Computed values

With r2SCAN, we obtain for Sr5Fe6O18 (space group R3m) (remark: the magnetic order is undecided) a magnetization M of 0.6 Bohr magnetons per atom.
Calculations on CrMn4S5 (space group #20) with r2SCAN+rVV10 yield a mean atomic volume of 21 Å3/atom.
With r2SCAN+rVV10, we obtain for CuKSe (space group #194) a mean atomic volume of 24 Å3/atom. Experiment gives it a volume of 24.06 Å³/atom (diffraction).
With PBE, we obtain for Ce2Y3Sb3 (space group P4/mmm) a density ρ of 6.64 g/cm³, a formation energy ΔE_cp relative to the most competing phases of -21 meV per atom, a cohesive energy of 4.61 eV per atom and an electronic density of states at the Fermi level N(E_F) of 1.12 per eV per atom.